- Bi2AlFeO6 (space group R3), +1.5% [0001] uniaxial strain: PBEsol (remark: not the ground state) V/N 12 Å^3/atom
- Ta3Mo3ZnGe (space group R3): PBE density of electronic states g(E) within roughly 0.2 eV on either side of the Fermi level 0.793 states/eV per atom
- WMoSe4, sheet, +2.4% uniaxial strain in its plane, at right angles to a shortest lattice vector: PBE CBM depth below vacuum 3.7 eV
- ZrSnS4 (space group P-4m2), at 4 GPa: LDA (remark: doubtful) density of electronic states g(E) within roughly 0.2 eV on either side of the Fermi level 0.120 states/eV per atom
- Sb2O3 (space group P-3m1): PBE+D3(BJ) V/N 14 Å^3/atom; vs observed: Sb2O3 (Fd-3m): volume = 17.17 Å³/atom (diffraction)
- ZnSnO2 (space group P4/nmm): PBE (remark: doubtful: so small a gap may close between the k-points) calculated bandgap energy 0.1 eV
- Fe2PtNi9 (space group P4/mmm): RPBE total magnetic moment per atom 1.0 μB/atom
- ScCu2InO4 (space group P-3m1): PBEsol B_0 141 GPa
- MgZnTe2 (space group P3m1): PBEsol calculated direct band gap 1.279 eV
- Sn4C9Si3 (space group P3m1): PET-MAD-S 1.6 (machine-learned potential) (remark: without LO-TO splitting) maximum zone-center phonon frequency (no LO-TO splitting) 1153 1/cm
- SbTe4 (space group P4/mcc): PBE (remark: doubtful) density of electronic states g(E) within roughly 0.2 eV on either side of the Fermi level 0.344 states/eV per atom
- zinc-blende SiC: RPBE static ε_r 10; vs observed: static permittivity = 9.7 (3C, 298 K)
- HfTi7Si8 (space group Pmmm): PBEsol unit cell dimension a 3.647 Å, lattice parameter b 7.618 Å, cell length c 8.375 Å, mass per unit volume 5.269 g/cm^3, mean distance to the closest neighbouring atom 2.627 Å
- HfSiO4 (space group Pmma): PBE calculated direct band gap 4.311 eV
- Mo2Se3Te (space group P3m1), -1.2% biaxial strain parallel to (0001): PBE+D2 hole effective mass m_h* harmonically averaged over directions 1.303 m_e
- A15 V3Ga: LDA density of electronic states g(E) within roughly 0.2 eV on either side of the Fermi level 1.811 states/eV per atom